Al3Rh4W (space group I4/mmm, no. 139) by r2SCAN -> volume 14.0 Å³ per atom
CdNi3 (space group I4/mmm, no. 139) by SevenNet-l3i5 (machine-learned potential) -> volume 13.0 Å³ per atom
ZrGe2 (space group P6/mmm, no. 191) by r2SCAN -> volume 19.0 Å³ per atom; vs lab value: ZrGe2 (Cmcm): volume = 17.78 Å³/atom (diffraction)
Zn2HgCdTe4 (space group Cm, no. 8), (001) in-plane biaxial strain of +0.5% by PET-OMat-S (machine-learned potential) -> volume 33.2 Å³ per atom
SrBaSi4 (space group P6/mmm, no. 191) by r2SCAN -> volume 23.8 Å³ per atom
Si6C5Sn (space group P3m1, no. 156), at p = 1.5 GPa by GFN1-xTB (tight binding) -> volume 13.4 Å³ per atom
MnPt2Fe (space group Pmmm, no. 47) by PBEsol (remark: not the ground state) -> volume 13.7 Å³ per atom
Cd4Te3Se (space group P-43m, no. 215), (001) in-plane biaxial strain of +0.8% by PET-MAD-S 1.6 (machine-learned potential) -> volume 33.8 Å³ per atom